Simulation summary

r2SCAN predicts that a (011) slab of orthorhombic ScTcGa [Imma] has a workfunction of 3.56 eV.
r2SCAN gives a (001) slab of orthorhombic TaGe [Pnma] a workfunction of 4.27 eV.
r2SCAN+rVV10 gives tetragonal AgMg2GaTe4 [I-4] an average volume per atom of 31.8 Å^3/atom.
r2SCAN gives a (310) slab of LiTi2O4 spinel a surface energy per unit area of 1.31 J/m².
spin-polarised G0W0@HSE06 (with r2SCAN+U's spin-orbit coupling added) predicts that AgCr3O8 [C2/m] has an energy separation between spin-up and spin-down conduction band minima from one-shot GW on HSE06 with spin-orbit interaction of 0.00 eV, a G0W0(HSE06) quasiparticle gap including SOC of 2.76 eV and an energy of the lowest unoccupied d state above the CBM (G0W0 on HSE06, with SOC) of 0.00 eV.
r2SCAN+rVV10 gives a (001) slab of orthorhombic cesium tetrathiotungstate (Cs2WS4) [Pnma] a surface energy per unit area of 0.20 J/m².
r2SCAN predicts that V2PtN [P63/mmc] has a rigidity modulus of 116 GPa and a Young modulus of 299 GPa.
Measurements on Tl2Ge2Se5 (monoclinic) find a band gap of 2.0 eV. HSE06 predicts that monoclinic Tl2Ge2Se5 [C2/c] has a theoretical electronic band gap of 2.12 eV.
spin-polarised G0W0@HSE06 (with r2SCAN+U's spin-orbit coupling added) predicts that rhombohedral Mg3NiO4 [R-3m] (start: HSE06) has a G0W0(HSE06) quasiparticle gap including SOC of 6.59 eV, an energy separation between spin-up and spin-down conduction band minima from one-shot GW on HSE06 with spin-orbit interaction of 0.17 eV and an energy of the lowest unoccupied d state above the CBM (G0W0 on HSE06, with SOC) of 0.29 eV.
r2SCAN gives a (20-21) slab of hexagonal TiReSi [P-62m] a surface energy per unit area of 2.88 J/m².
r2SCAN gives orthorhombic diniobium carbide (Nb2C) [Pbcn] an average volume per atom of 14.0 Å^3/atom.
Experiment gives CdSe0.8Te0.2 (alloy, P63mc) a band gap of 1.56 eV (film, optical absorption). G0W0 with spin-orbit coupling gives tetragonal Cd5TeSe4 [I-4] a theoretical electronic band gap of 1.50 eV.
r2SCAN+rVV10 gives rhombohedral CdSn2As2 [R-3m] an average volume per atom of 24.3 Å^3/atom.
Experiment gives MnAlGe (P4/nmm) a band gap of 0 eV (metallic, no gap). r2SCAN gives Cu2Sb-type manganese aluminum germanide a theoretical electronic band gap of 0.00 eV.
r2SCAN gives a (10-17) slab of rhombohedral sodium indate (NaInO2) [R-3m] a surface energy per unit area of 0.92 J/m².
r2SCAN predicts that orthorhombic SrCaH4 [Pnma] has a ρ_calc of 2.74 g cm⁻³, a formation energy with respect to competing phases of 16 meV atom⁻¹ and a cohesive energy per atom of 2.85 eV/atom.
r2SCAN predicts that TiRh3 [Pm-3m] has a rigidity modulus of 140 GPa and a Young modulus of 354 GPa.
r2SCAN+rVV10 gives a (221) slab of orthorhombic chlorotrifluorosilane (SiClF3) [Cmc21] a surface energy per unit area of 0.10 J/m².
r2SCAN+rVV10 predicts that triclinic NaBaP3O9 [P-1] has a compression modulus of 51 GPa.
r2SCAN gives hexagonal HoMgNi2As2 [P63/mmc] (remark: 4f moments left out) a magnetic moment per atom of 0.00 μ_B/atom.
r2SCAN gives hexagonal HfPtGa [P-62c] a magnetic moment per atom of 0.00 μ_B/atom.
r2SCAN gives margarite-2M1 (CaAl4Si2O10(OH)2) a rigidity modulus of 64 GPa and a Young modulus of 160 GPa.
r2SCANh gives cubic BaSrMgTeO6 [F-43m] an average volume per atom of 12.9 Å^3/atom.
r2SCAN predicts that a (111) slab of monoclinic barium pernitride (BaN2) [C2/c] has a surface energy per unit area of 0.44 J/m².
Measurements on LaSb (NaCl type, Fm-3m) find a formation enthalpy of -70.8 kcal/mol. r2SCAN+rVV10 predicts that rock-salt lanthanum antimonide [Fm-3m] (no spin) has a formation energy from the elements of -1.52 eV/atom.
r2SCAN predicts that tetragonal MnFeAl2 [P4/mmm] has an average volume per atom of 13.4 Å^3/atom.
r2SCAN gives a (010) slab of monoclinic ZnRuO4 [P2/c] a workfunction of 6.47 eV.
r2SCAN+U+rVV10 gives trigonal CoAs2O6 [P-31m] a magnetic moment per atom of 0.00 μ_B/atom.
r2SCAN gives tetragonal Mn3Co4Al [I4/mmm] a rigidity modulus of 125 GPa and a Young modulus of 311 GPa.
r2SCAN predicts that tetragonal Mn3B2 [P4/mbm] has a maximum local magnetic moment of 2.08 μ_B, a saturation magnetisation μ_0M_s of 1.48 T, a spin polarization ratio at the Fermi energy (absolute value) of 56 % and an energy by which FM order is favored over the best competing order of 10 meV per magnetic atom.
r2SCAN predicts that cubic Ti3ON3 [I-43m] has a rigidity modulus of 125.3 GPa and a Young modulus of 304 GPa.
r2SCAN+rVV10 gives a (10-12) slab of hexagonal arsenic pentafluoride (AsF5) [P63/mmc] a surface energy per unit area of 0.13 J/m².